{"compound": "TiVCr", "space_group": "Imma", "method": "RPA@r²SCAN", "enthalpy of formation [eV atom⁻¹]": 0.2}
{"compound": "TiNi2Ga", "space_group": "P4/mmm", "method": "HSE", "enthalpy of formation [eV atom⁻¹]": -0.4, "measured": "TiNi2Ga (Fm-3m): formation enthalpy -170 kJ/mol, or -0.4405 eV/atom (298 K, direct reaction calorimetry)"}
{"compound": "C2H10N2O5", "space_group": "P21212", "system": "under biaxial strain of +2.4% in the (100) plane, other dimensions fixed", "method": "SevenNet-0+D3(BJ) (machine-learned potential)", "strain energy per atom [meV/atom]": 2.051, "⟨σ∥⟩ (tension positive) [GPa]": 1.600}
{"compound": "Zr3Pd4Sb4", "space_group": "I-42m", "method": "PET-MAD-S 1.6 (machine-learned potential)", "enthalpy of formation [eV atom⁻¹]": -0.8}
{"compound": "CuBiO2", "space_group": "Pma2", "method": "r²SCAN", "remark": "doubtful", "lattice constant c [Å]": 4.260, "minimum pair distance r_min around Bi sites [Å]": 2.206}
{"compound": "Ba3HfTi2O9", "space_group": "Amm2", "system": "-0.75% (010) biaxial strain", "method": "GGA-PBEsol", "conduction-band effective mass [mₑ]": 1.24}
{"compound": "scheelite SrWO4", "space_group": "I41/a", "system": "+3% shear, axes [001] and [100]", "method": "GW (G0W0 from HSE06)", "calculated minimum vertical band gap [eV]": 7.122}
{"compound": "CuCo2Ni", "space_group": "I-4m2", "method": "GGA-PBEsol", "enthalpy of formation [eV atom⁻¹]": 0.1}
{"compound": "Ir3Co4", "space_group": "R3m", "system": "+2% uniaxial strain along [1-100]", "method": "LDA", "magnetic moment per atom [μ_B/atom]": 0.9}
{"compound": "Y4CoPtPd", "space_group": "P2/m", "method": "SevenNet-l3i5 (machine-learned potential)", "arithmetic mean of the Voigt and Reuss shear moduli [GPa]": 17.45, "E_VRH [GPa]": 48.40, "Poisson's ratio (Voigt–Reuss–Hill average)": 0.387, "speed of sound (longitudinal, polycrystalline) [km/s]": 3.616, "polycrystalline shear wave velocity [km/s]": 1.554, "θD^el [K]": 182.5}
{"compound": "V7Rh6", "space_group": "R-3m", "method": "r²SCAN", "remark": "doubtful", "mass per unit volume [g cm⁻³]": 8.773, "⟨dNN⟩ [Å]": 2.433, "a [Å]": 5.096, "lattice constant c [Å]": 24.60, "average distance from the V site to its first coordination shell [Å]": 2.829}
{"compound": "WIrCoCu", "space_group": "F-43m", "method": "MACE-MPA-0 (machine-learned potential)", "remark": "without LO-TO splitting", "highest Γ-point phonon frequency [cm-1]": 181}
{"compound": "B2 AgCd", "system": "+2.25% (001) biaxial strain", "method": "r²SCAN", "D(E) averaged from about 0.2 eV below to about 0.2 eV above EF [states/eV per atom]": 0.247, "mean Fermi speed [10⁵ m/s]": 15.73, "⟨σ∥⟩ (tension positive) [GPa]": -0.127}
{"compound": "SiC", "space_group": "P3m1", "method": "GGA-PBEsol", "directional harmonic mean hole mass ⟨1/mh*⟩⁻¹ [mₑ]": 0.567, "measured": "SiC (6H, P63mc): hole mass 1 m_e"}
{"compound": "GeAs2Te4", "space_group": "R-3m", "system": "+2% uniaxial strain along [11-20]", "method": "HSE", "calculated electronic band gap [eV]": 0.3}
{"compound": "ordered SnS0.75Se0.25", "space_group": "Amm2", "method": "evGW0@r²SCAN", "calculated electronic band gap [eV]": 0.6, "measured": "SnS0.75Se0.25 (alloy, orthorhombic, Pnma): smallest direct gap 1.2 eV (film, UV-Vis transmission)"}
{"compound": "MoTlOF2", "space_group": "P4/mmm", "method": "LAK", "remark": "doubtful", "magnetic moment per atom [μ_B/atom]": 0.4}
{"compound": "epsilon-Ni3N", "system": "+3% (10-10) biaxial strain", "method": "HSE", "calculated electronic band gap [eV]": 0.0}
{"compound": "PbZn7O8", "space_group": "P3m1", "method": "r²SCAN+rVV10", "remark": "doubtful: it includes the strain energy of another functional's geometry", "enthalpy of formation [eV atom⁻¹]": -1.6}
{"compound": "In2GaP2As", "space_group": "Immm", "system": "external pressure of 10 GPa", "method": "r²SCAN", "a [Å]": 3.668, "lattice parameter b [Å]": 5.268, "lattice constant c [Å]": 11.35, "mass per unit volume [g cm⁻³]": 6.606, "⟨dNN⟩ [Å]": 2.584, "minimum first-shell distance around In [Å]": 2.649}
{"compound": "MnFe2Co4Pt2", "space_group": "P3m1", "method": "MS0", "D(E) averaged from about 0.2 eV below to about 0.2 eV above EF [states/eV per atom]": 0.684, "electron spin polarization in an energy window around EF [%]": -39.84, "maximum site-projected spin moment [μB]": 3.166}
{"compound": "ordered InAs0.25Sb0.75", "space_group": "I-42m", "method": "LDA", "remark": "doubtful: it includes the strain energy of another functional's geometry", "enthalpy of formation [eV atom⁻¹]": -0.1}
{"compound": "MnNbO3", "space_group": "R-3c", "system": "no spin", "method": "r²SCAN", "a [Å]": 4.982, "lattice constant c [Å]": 15.74, "mass per unit volume [g cm⁻³]": 5.766, "⟨dNN⟩ [Å]": 1.870}
{"compound": "Te2Se", "space_group": "P63mc", "system": "P63mc symmetry prior to optimization", "method": "rev-vdW-DF2", "average volume per atom [Å³ per atom]": 30}
{"compound": "MnS2", "space_group": "P63mc", "system": "spins up-down-up-down", "method": "rev-vdW-DF2", "calculated electronic band gap [eV]": 0.0, "measured": "MnS2 (Pa-3): band gap 2.0 eV (approximate value quoted from Zhou et al.)"}
{"compound": "NiCo2Ir2ZnGa2", "space_group": "P4mm", "method": "HISS", "magnetic moment per atom [μ_B/atom]": 0.5}
{"compound": "La4Sn3", "space_group": "R-3", "method": "HSE", "average volume per atom [Å³ per atom]": 34}
{"compound": "CaLaMn4As4", "space_group": "P4/mmm", "method": "r²SCAN", "mass per unit volume [g cm⁻³]": 5.767, "⟨dNN⟩ [Å]": 2.678, "a [Å]": 4.045, "lattice constant c [Å]": 12.29, "average Mn-site bond length (4 nearest neighbors) [Å]": 2.538}
{"compound": "Ag2NiGeSe4", "space_group": "I-4", "system": "FM state", "method": "LDA", "magnetic moment per atom [μ_B/atom]": 0.0}
{"compound": "Y2Ni2Zn", "space_group": "Immm", "system": "+2.25% shear, axes [100] and [010]", "method": "r²SCAN+rVV10", "D(E) averaged from about 0.2 eV below to about 0.2 eV above EF [states/eV per atom]": 0.619, "strain energy per atom [meV/atom]": 1.564, "σ_shear [GPa]": 1.233}
{"compound": "In3Al4P4Sb3", "space_group": "R3m", "method": "r²SCAN", "D(E) averaged from about 0.4 eV below to about 0.4 eV above EF [states/eV per atom]": 0.090}
{"compound": "TiZr2S5Se", "space_group": "Cm", "system": "-0.75% (001) biaxial strain", "method": "vdW-DF-C09", "calculated electronic band gap [eV]": 0.3}